Calculated properties

Compound	Symmetry	System	experiment	Functional	Remark	Incompressibility [GPa]
SnLa2SrO6	R-3, #148	-	-	HSE06	-	98
Al5Ni2Nb	I4/mmm, #139	-	-	MACE-MPA-0 (machine-learned potential)	-	150
TaP	I41md, #109	-	bulk modulus = 225 GPa (synchrotron XRD in a diamond anvil cell)	LDA	-	228
Ag6SeO6	R-3	-	-	SevenNet-0 (machine-learned potential)	doubtful: it relaxed to a cell whose proportions differ from the given one's by over 8%	59
HfSiO4	Cmmm, #65	-	-	PBEsol	-	259
Al2GaIn3Sb6	Pmm2, #25	-	-	PET-MAD-S 1.6 (machine-learned potential)	-	46
PbMoV2	Ama2, #40	-	-	SevenNet-0 (machine-learned potential)	-	157
Cu2Pt9Fe	P4/mmm, #123	-	-	EAM (force field)	-	267
C8H6O2	P21/c	-	-	HSE06+D3(BJ)	doubtful: the cell may not be fully relaxed	7
TaLiSe3	R3c, #161	-	-	PBEsol	-	52
K	Im-3m, #229	-	bulk modulus = 3.2 GPa (experimental value quoted from Kittel's table)	LDA	-	8
Cd4MgO5	I4/m, #87	-	-	MACE-MPA-0 (machine-learned potential)	-	125
Al2Co2Si	P-3m1, #164	-	-	PBEsol	-	172
Mo3V	Fm-3m, #225	at 5 GPa	-	vdW-DF2	-	235
InCuLi2	F-43m, #216	-	-	MACE-MPA-0 (machine-learned potential)	-	43
Y2ScInN4	Cmmm	-	-	PET-OMAD-S (machine-learned potential)	-	168